| compound | symmetry | system | theory | result | measured |
|---|---|---|---|---|---|
| Sc₂InAlC | #123 | zinc dopant on an indium site, 25% Zn-doped | DFT-r2SCAN | length of lattice vector a 4.597 angstrom; unit cell dimension c 3.969 angstrom; average bond length at the dopant site (12 nearest neighbors) 3.072 angstrom; change in average atomic volume -1.347 % | - |
| Y₂PTe | #166 | - | DFT-r2SCAN | length of lattice vector a 4.125 angstrom; unit cell dimension c 21.14 angstrom | - |
| CsGaSe₂ | #15 | - | DFT-r2SCAN | length of lattice vector a 7.758 angstrom; unit-cell edge length b 12.70 angstrom; unit cell dimension c 6.197 angstrom | a = 11.048 Å (293 K, powder X-ray diffraction, on the paper's own axes) |
| La₂YScO₆ | #146 | strontium dopant on a lanthanum site (site 2 of 2), substitution level 1/6 | DFT-r2SCAN | length of lattice vector a 5.931 angstrom; unit cell dimension c 14.94 angstrom; average bond length at the dopant site (6 nearest neighbors) 2.501 angstrom; change in average atomic volume 0.176 % | - |
| V₅W₄ | #164 | molybdenum dopant on a tungsten site (next to 8 V), substitution level 1/16 | DFT-r2SCAN | length of lattice vector a 4.330 angstrom; unit cell dimension c 7.938 angstrom; average bond length at the dopant site (8 nearest neighbors) 2.644 angstrom; change in average atomic volume -0.051 % | - |
| HfTaSnS₆ | #156 | - | r2SCAN+D3(BJ) | length of lattice vector a 3.552 angstrom; unit cell dimension c 17.72 angstrom | - |
| Ni₃Sb | #221 | - | DFT-r2SCAN | length of lattice vector a 3.694 angstrom; ρ 9.811 g cm⁻³; average nearest-neighbor distance ⟨dNN⟩ 2.612 angstrom; mean Ni–neighbor distance (12 nearest neighbors) 2.612 angstrom | - |
| LuScO3 | P63/mmc | Y substituting for Sc, 1 in 6 | DFT-HSE06 | length of lattice vector a 3.541 angstrom; unit cell dimension c 12.43 angstrom; average bond length at the dopant site (5 nearest neighbors) 2.162 angstrom; change in average atomic volume 1.836 % | - |
| HfZr₄Co₅ | #123 | titanium dopant on a zirconium site (site 1 of 2), substitution level 1/16 | DFT-PBEsol | length of lattice vector a 3.136 angstrom; unit cell dimension c 15.55 angstrom; average bond length at the dopant site (8 nearest neighbors) 2.622 angstrom; change in average atomic volume -0.937 % | - |
| BaNiO₂ | #63 | - | DFT-r2SCAN | length of lattice vector a 5.707 angstrom; unit-cell edge length b 9.254 angstrom; unit cell dimension c 4.750 angstrom | a = 5.73, b = 9.2, c = 4.73 Å (diffraction, on the paper's own axes) |
| FrTlCl₃ | #148 | rubidium dopant on a francium site, substitution level 1/6 | DFT-PBEsol | length of lattice vector a 7.903 angstrom; unit cell dimension c 18.64 angstrom; change in average atomic volume -0.669 % | - |
| AlVO₄ (aluminum vanadate) | #216 | germanium dopant on an aluminum site, 25% Ge-doped | DFT-r2SCAN | length of lattice vector a 7.977 angstrom; average bond length at the dopant site (4 nearest neighbors) 1.727 angstrom; change in average atomic volume 1.042 % | - |